Simulation summary

Calculations on barium zinc tantalate (P-3m1) with r2SCAN yield a calculated least direct gap of 4.14 eV.

Calculations on SrMnTeO6 (P312) with HSE06 yield a calculated least direct gap of 4.36 eV and a calculated band gap with spin-orbit coupling of 4.34 eV.

Calculations on Ba6Mg11F34 (P-1) with HSE06 yield a calculated least direct gap of 9.04 eV.

With HSE06, we obtain for TlSeS2 (P1) a calculated least direct gap of 1.82 eV.

Calculations on YZnAsO (P4/nmm) with HSE06 yield a calculated least direct gap of 1.81 eV and a calculated band gap with spin-orbit coupling of 1.71 eV. As measured, YZnAsO (P4/nmm) has a band gap of 1.9 eV (optical).

Calculations on silver gallium telluride (I-42d) with r2SCAN+rVV10 yield a calculated least direct gap of 0.78 eV. Measurements on AgGaTe2 (I-42d) find a band gap of 1.32 eV.

Calculations on ZnAl2O4 spinel (Fd-3m) with r2SCAN yield a calculated least direct gap of 4.77 eV.

Calculations on the gallium aluminum telluride GaAlTe3 (Cc) with HSE06 yield a calculated least direct gap of 1.83 eV, a density of 4.94 g/cm³ and an energy above competing phases of 11 meV/atom.

With r2SCANh, we obtain for HfSnO4 (P2/c) a calculated least direct gap of 5.18 eV, a density of 8.33 g/cm³ and an energy above competing phases of 30 meV/atom.

With HSE06, we obtain for the strontium calcium molybdenum oxide Sr2CaMoO6 (I4/m) a calculated least direct gap of 3.76 eV. Experimentally, Sr2CaMoO6 (P21/c) has an optical gap of 2.7 eV (at room temperature, from the onset of optical absorption).

Calculations on the cesium titanium vanadium fluoride CsTiVF6 (Imma) with r2SCANh yield a calculated least direct gap of 1.18 eV, a calculated band gap with spin-orbit coupling of 1.13 eV, a density of 3.91 g/cm³ and an energy above competing phases of -5 meV/atom.

With r2SCAN+rVV10, we obtain for LiLuTeS (P3m1) a calculated least direct gap of 3.00 eV.

Calculations on the calcium gadolinium oxide CaGd4O7 (P-1) with HSE06 yield a calculated least direct gap of 5.33 eV.

Calculations on Na2CdS2 (Ibam) with HSE06 yield a calculated least direct gap of 2.74 eV and a calculated band gap with spin-orbit coupling of 2.73 eV.

With HSE06, we obtain for CdSb2F8 (C2/m) a calculated least direct gap of 5.57 eV and a calculated band gap with spin-orbit coupling of 5.39 eV.

Calculations on the barium lanthanum copper sulfide BaLaCuS3 (Pnma) with HSE06 yield a calculated least direct gap of 1.92 eV.

With HSE06, we obtain for cubic potassium hexafluoroaluminate a calculated least direct gap of 8.84 eV.

With HSE06, we obtain for potassium dimolybdate (P-1) a calculated least direct gap of 4.79 eV.

With HSE06, we obtain for YSb3Te6 (R3m) a calculated least direct gap of 0.73 eV and a calculated band gap with spin-orbit coupling of 0.26 eV.

With HSE06, we obtain for the magnesium aluminum selenide Mg2Al2Se5 (P-3m1) a calculated least direct gap of 2.07 eV.

With HSE06, we obtain for the bismuth scandium oxide BiScO4 (P2/c) a calculated least direct gap of 2.65 eV.

Calculations on NbSbO5 (C2/c) with HSE06 yield a calculated least direct gap of 4.25 eV.

With HSE06, we obtain for the magnesium titanium nitride Mg4TiN4 (Cmcm) a calculated least direct gap of 3.12 eV.

Calculations on white P (P-1) with HSE06 yield a calculated least direct gap of 3.80 eV. Experiment gives it a band gap of 1.9 eV (fibrous red phosphorus).